Calculated properties

r²SCAN+D3(BJ) gives antimonselite (Sb$_{2}$Se$_{3}$) (+3% (100) biaxial strain) a volume of 28 Å³/atom. As measured, unstrained Sb2Se3 (Pnma) has a volume of 26.92 Å³/atom (diffraction).
PBE gives Hf3WO8 (space group Amm2) a density of 10.71 g/cm³, a mean distance to the nearest neighbour of 2.065 Å, a lattice constant a of 3.573 Å, a lattice constant b of 7.170 Å, a lattice constant c of 10.26 Å and a mean distance from the W site to its 4 nearest neighbours of 2.043 Å.